First-principles data

According to LDA, monoclinic NbW2MoS5Te3 (space group Pm) has a volume of 20.1 Å³/atom.
At the MACE-MPA-0 (machine-learned potential) level, tetragonal ZrSiTe (space group P4/nmm) shows an elastic constant C44 of 3.33 GPa, a Poisson's ratio (Hill average) of 0.293, a longitudinal speed of sound in a polycrystal of 3.356 km/s, a transverse speed of sound in a polycrystal of 1.814 km/s and an elastic Debye temperature of 209.5 K.
According to PBE, orthorhombic CoNiCu (space group Imm2) has a magnetic moment of 0.76 μB/atom.
According to LDA, orthorhombic GeSiCSn (space group Pmm2) has a density of states within about 0.2 eV of the Fermi level of 0.297 states/eV per atom and a mean Fermi velocity of 7.823 10⁵ m/s.
According to RPBE, tetragonal SrAl4 (space group I4/mmm) (remark: without LO-TO splitting) has a highest zone-center phonon of 357 cm-1.
Measurements on unstrained Zr2InC (P63/mmc) find a = 3.349 Å (powder, X-ray diffraction) and a density of 7.1 g/cm³ (theoretical density from lattice parameters). At the r²SCAN level, Zr2InC MAX phase (space group P6_3/mmc) (biaxially strained by +3% in the (0001) plane) shows a lattice constant a of 3.465 Å, a lattice constant c of 14.81 Å, a density of 6.674 g/cm³, a mean distance to the nearest neighbour of 2.553 Å, a shortest distance from Zr to its first shell of neighbours of 2.340 Å and a longest distance from Zr to its first shell of neighbours of 2.340 Å.
According to PBEsol, L12 PdCo3 (remark: doubtful: it includes the strain energy of another functional's geometry) has a formation energy of 0.08 eV/atom.
At the PBEsol level, rhombohedral AuBiSSe (space group R3m) shows a volume of 22.2 Å³/atom.
At the PBEsol level, L12 Ni3Fe (space group Pm-3m) (+1.6% biaxial strain in the (110) plane) (remark: doubtful) shows a mean Fermi velocity of 3.127 10⁵ m/s.
According to LDA, Na5F3Cl2 (space group R-3m) (at 3 GPa) has an electron effective mass of 0.51 m_e.
In experiments on Co (Fm-3m), the Debye temperature is 410 K (cubic). At the r²SCAN level, Co (space group Fm-3m) shows an elastic Debye temperature of 515.7 K.
Experimentally, CuAlO2 (rhombohedral delafossite, R-3m) at ambient pressure has a highest zone-centre phonon of 767.2 cm⁻¹ (Raman spectroscopy). At the PBEsol level, 2H-CuAlO2 (space group P6_3/mmc) (external pressure of 8 GPa) (remark: without LO-TO splitting) shows a highest zone-center phonon of 871 cm-1.
According to PBEsol, wurtzite InN (space group P6_3mc) has a lowest optical phonon at the zone centre (negative if imaginary) of 82.54 cm⁻¹.
At the PBEsol level, monoclinic PdNiSi2 (space group P2_1/m) (biaxially strained by -0.75% in the (001) plane) shows a lattice constant a of 5.319 Å, a lattice constant b of 3.370 Å, a lattice constant c of 5.889 Å, a density of 6.962 g/cm³, a mean distance to the nearest neighbour of 2.327 Å and a shortest distance from Pd to its first shell of neighbours of 2.429 Å.
In experiments on FePt3 (disordered fcc, Fm-3m) at ambient pressure, the saturation moment per atom is 1 μB (disordered by cold working, low temperature). According to PBEsol, tetragonal FePt3 (space group P4/mmm) (external pressure of 6 GPa) has a magnetic moment of 0.00 μB/atom.
According to PBE0@PBE, cubic ordered Mg0.75Zn0.25Te (space group P-43m) has a theoretical band gap of 3.29 eV.